At the r²SCAN+rVV10 level, the reaction SiH3Cl(g) → SiH2Cl* + H* (dissociative adsorption; SiH2Cl goes to the Ge atom and H to the Si atom) at the two atoms of one dimer (bare Si and bare Ge) on otherwise H-passivated Si(001)-2×1 surface (surface cell area 2.36 nm²) shows a length of the new Si-Ge bond in the product of 2.37 Å and a length of the new H-Si bond in the product of 1.49 Å.

According to DD-r²SCAN, a N_O-H_i pair in monoclinic hafnium dioxide (space group P21/c) (O site type: 3 × Hf at mean 2.08 Å, spin polarization 1 μB at q = +1 and 0 μB at q = 0) (remark: one charge is never the lowest (negative U); the host also self-traps holes; such values missed their lab check) has a vertical emission energy if radiative (hole capture at charge 0) of 0.43 eV and a vertical photoionization energy (hole release from charge +1) of 3.10 eV.

According to r²SCAN+rVV10 with PBEsol's Born charges and ε∞, CaHfO3 (perovskite) ((001)-oriented film under -3% biaxial strain, space group P21/m, pseudocubic axes with a ≤ b, single domain, 0 K, constant strain) (remark: not checked against measurements) has a permittivity between fields of ±1 MV/cm (normal to the film) of 30.8, a polarization induced by 1 MV/cm (normal to the film) of 2.64 μC/cm² and an energy density stored at 1 MV/cm (normal to the film) of 1.32 J/cm³.

According to HSE, a Ge_Zr-O_i pair in m-zirconium oxide (minimum-energy configuration at every charge state) (remark: not checked against measurements) has a change in formation energy at a hydrostatic volume change of -1.5% (charge -2, Fermi level at the valence band top) of 3 meV, a change in formation energy at a hydrostatic volume change of +1.5% (charge -2, Fermi level at the valence band top) of 23 meV, a change in formation energy at -2% biaxial strain in the (001) plane (charge -2, Fermi level at the valence band top) of -145 meV, a change in formation energy at +2% biaxial strain in the (001) plane (charge -2, Fermi level at the valence band top) of 157 meV, a change in formation energy at -1% strain under uniaxial stress along [100] (charge -2, Fermi level at the valence band top) of -40 meV and a change in formation energy at +1% strain under uniaxial stress along [100] (charge -2, Fermi level at the valence band top) of 50 meV.

At the r²SCAN+rVV10//rev-vdW-DF2 level, the reaction Mo((CH3)3CN)* + O* → Mo(CH3C(CH2)(CH3)N)* + OH* on Mo(111) (remark: the same calculation in rev-vdW-DF2 missed its lab check) shows an activation barrier from the separately adsorbed reactants of 1.16 eV.

At the PBEsol on r²SCAN+rVV10 geometries level, free-standing TiO2 in the rutile structure (P42/mnm, (110) slab, thickness = 4 cation layers) (2×1 in-plane cell, uptake of 2 HCl per face per 38 Å²) (remark: not checked against measurements; sensitive to the arrangement of H) shows a magnitude of the difference between its faces' vacuum levels of 0.02 eV.

At the r²SCAN+rVV10 level, the reaction Br* + H* → HBr(g) (recombinative desorption) at the two atoms of one dimer (Si-Br and Si-H) on otherwise bare Si(001)-(2×1) (surface cell area 2.36 nm²) shows a zero-point correction to the reaction energy (to the separated products) of -0.09 eV.

According to scalar-relativistic r²SCAN, an isolated neutral He–Pd atom pair (lowest electronic state found, interaction energy divided by the bare nuclear Coulomb repulsion) (remark: not checked against measurements) has a screening function (1.3 Å apart) of 0.00263, a screening function (1.4 Å apart) of 0.00154, a screening function (1.5 Å apart) of 0.000865, a screening function (1.6 Å apart) of 0.000454, a screening function (1.8 Å apart) of 8.34e-05 and a screening function (2 Å apart) of -1.55e-05.

At the r²SCAN+rVV10 level, the reaction Si-N + H2O → Si-OH + H-N of one molecule with one Si-N bond in amorphous SiOCN containing 11 atomic percent hydrogen (modeled as Si40O40N18C10H14) (one site chosen for a low TS energy: bond length 1.68 Å, Si under attack bound to 3 O and 1 N, departing N bound to 1 H and 2 Si at 118° and 125° from the bond) (remark: not checked against measurements; the glass is a bond-switching model) shows an energy of the molecule beside the bond before it reacts (relative to the free gas and the empty glass) of -0.67 eV.

According to HSE06-D3(BJ)//r²SCAN+rVV10 with a ωB97M-V cluster correction, the etch step (*O)2Si(OH)2 + H2O(g) + NH3(g) → (*O)Si(OH)3 + *OH + NH3(g) (H2O breaking the Si-O back bond, with NH3 as the proton's relay; once the site has reacted with 1 H2O) on α-cristobalite SiO2(101) with 4.9 single silanols per nm² (1.63 nm² cell) (remark: r2SCAN+rVV10 missed its lab check on barriers; a better way to the gas may need less; a higher saddle may lie on the way; the saddle covers only a later part of the step) has an overall barrier (largest rise from any state to a later one, desorption included) of 1.19 eV.

According to scalar-relativistic r²SCAN, an isolated neutral Li–Y atom pair (lowest-energy electronic solution found) has an energy of the next electron configuration found above the lowest (0.1 Å apart) of 0.85 eV, an energy of the next electron configuration found above the lowest (0.125 Å apart) of 0.75 eV, an energy of the next electron configuration found above the lowest (0.15 Å apart) of 0.89 eV, an energy of the next electron configuration found above the lowest (0.2 Å apart) of 0.72 eV, an energy of the next electron configuration found above the lowest (0.25 Å apart) of 0.80 eV and an energy of the next electron configuration found above the lowest (0.3 Å apart) of 0.90 eV.

At the r²SCAN level, N on O's site in amorphous In-Zn oxide (In:Zn = 2:1) (at an O site originally bonded to Zn at 2.07 Å, Zn at 2.10 Å, In at 2.17 Å, In at 2.32 Å) (remark: a learned potential made the glass; not checked against measurements, and a related check on crystals missed; one site in one model; in a larger cell the conduction band may take its electrons) shows a reaction energy of filling the O vacancy (negative if favourable) (from ½N2, charge +2 when empty and -1 when filled, Fermi level at the conduction band minimum) of 2.38 eV.

According to RPBE, LiNbO3 (space group R3c) (LiNbO3-type structure, in tension along [0001], other stresses relaxed) (remark: past the first instability in r2SCAN) has a true tensile stress (at 12.5% tensile strain) of 16.2 GPa, a true tensile stress (at 15% tensile strain) of 17.1 GPa, a true tensile stress (at 17.5% tensile strain) of 17.1 GPa and a true tensile stress (at 20% tensile strain) of 16.8 GPa.

At the transition-state theory on rev-vdW-DF2//r²SCAN+rVV10 level, the reaction Ru(tmm)(CO)3 → Ru(tmm)(CO)2* + CO* (Ru(tmm)(CO)3 = tricarbonyl(trimethylenemethane)ruthenium) at a full inhibitor layer of aniline (bound by aniline → C6H6N* + ½ H2; 4.5 per nm²) on clean TiN(100) (at a gas pressure of 10 Pa, in a 1.78 nm² simulation cell) (remark: not checked against measurements; from a constrained structure, not a true saddle; its electronic state is in doubt; the final products' energy is unknown; the inhibitors move aside, over an unknown barrier; with estimated vibrations) shows a log10 of the net rate per site in s⁻¹, ignoring competing reactions (150 °C) of -57.8, a log10 of the net rate per site in s⁻¹, ignoring competing reactions (250 °C) of -47.2 and a log10 of the net rate per site in s⁻¹, ignoring competing reactions (350 °C) of -40.0.

According to HISS, the H interstitial near the interfaces of a Hf0.5Zr0.5O2/SiO2/Si(001) gate stack (0.3 Å into the amorphous SiO2 from interface 4, the lower (001) face of Si against SiO2, bonded to 1 O at charge +1, bonded to 1 Si at charge -1) (remark: one site in one model; shallow levels aren't counted; its depth differs with its charge) has a stable charge with the Fermi level at the VBM of Si of 1 e and a stable charge with the Fermi level at the CBM of Si of -1 e.

At the r²SCAN+rVV10//rev-vdW-DF2 level, C6H6 adsorbed on Si-terminated tetragonal WSi2(112) (remark: the same calculation in rev-vdW-DF2 missed its lab check on binding energies) shows a harmonic free energy of adsorption at 10 Pa (200 °C) of 0.18 eV, a harmonic free energy of adsorption at 10 Pa (300 °C) of 0.44 eV and a harmonic free energy of adsorption at 10 Pa (400 °C) of 0.70 eV.

At the HSE06 on r²SCAN geometries level, an O atom (bonded to 2 In, 1 Ga and 1 Zn; 3.82 Å from the defect) at an O vacancy (charge 0; the missing O was bonded to 2 In, 1 Ga and 1 Zn; nearest metals In at 2.1 Å, Zn at 2.2 Å, In at 2.3 Å, Ga at 2.4 Å and Zn at 3.3 Å) in InGaZnO4 in the amorphous state (remark: such values missed their lab check; a learned potential made the glass) shows a quadrupole coupling C_Q of ¹⁷O of 1.66 MHz.

At the PW6B95-D3(BJ)//ωB97X-D3(BJ) level, the product complex of the gas-phase protolysis Ir(EtCp)(chd) + N2H4 → Ir(NH2NH)(chd) + EtCpH (singlet; EtCpH: 1-ethylcyclopentadiene, chd: 1,3-cyclohexadiene) (remark: not checked against measurements) shows an enthalpy at 298 K relative to the separated reactants of 96.6 kJ/mol.

At the r²SCAN level, Ga4Pt13Y6 (space group Im-3m) shows a lattice constant a of 9.497 Å. In experiments on it, a = 9.447 Å (293 K, diffraction).

According to PBEsol + transition-state theory with r²SCAN vibrations, Al3Nb (space group I4/mmm) (0.2 at.% excess Al, D022 structure) (remark: the same calculation in r2SCAN missed its lab check on diffusion in compounds; leaves out a mechanism that could be faster; a lower path may exist) has a Arrhenius activation energy at 300 °C of the net-transport (not tracer) diffusivity of whole formula units (along c) of 5.73 eV, a log10 of the net-transport (not tracer) diffusivity of whole formula units in cm²/s at 100 °C (along c) of -76.7, a log10 of the net-transport (not tracer) diffusivity of whole formula units in cm²/s at 300 °C (along c) of -49.7 and a log10 of the net-transport (not tracer) diffusivity of whole formula units in cm²/s at 400 °C (along c) of -42.2.

According to rev-vdW-DF2, SiBr3N(CH3)2* → N(CH3)2* + SiBr3* on the Si-terminated (10-11) surface of hexagonal MoSi2 (remark: this method missed its lab check; a lower path, on which other bonds change too, may exist) has an activation barrier from the adsorbed reactant of 1.40 eV and an energy of the transition state relative to the gas-phase reactant of 0.67 eV.

According to transition-state theory on r²SCAN-D4//PBE0-D3(BJ), the gas-phase reaction ZnCl(NHEt) → ZnHCl + HN=CHMe (remark: not checked against measurements) has a log10 of the high-pressure rate constant in s⁻¹ (200 °C) of -5.0, a log10 of the high-pressure rate constant in s⁻¹ (300 °C) of -1.9 and a log10 of the high-pressure rate constant in s⁻¹ (400 °C) of 0.4.

At the r²SCAN level, O-deficient site (V_O) with 2 F added, close to the a-Al2O3/a-InGaZn4O7 interface (1.0 angstroms inside the InGaZn4O7 (amorphous) from interface 1) (remark: one site in one model; not checked against measurements) shows a binding energy (positive if bound) relative to 2 free F atoms (charge 0 before and after) of 9.94 eV.

At the PBE0-D3(BJ)//ωB97X-D3(BJ) level, the gas-phase dissociative electron attachment e⁻ + AlH3(NCMe) → AlH2(NCMe)⁻ + H (NCMe: acetonitrile) (remark: not checked against measurements) shows a thermochemical threshold energy at 0 K of 2.48 eV.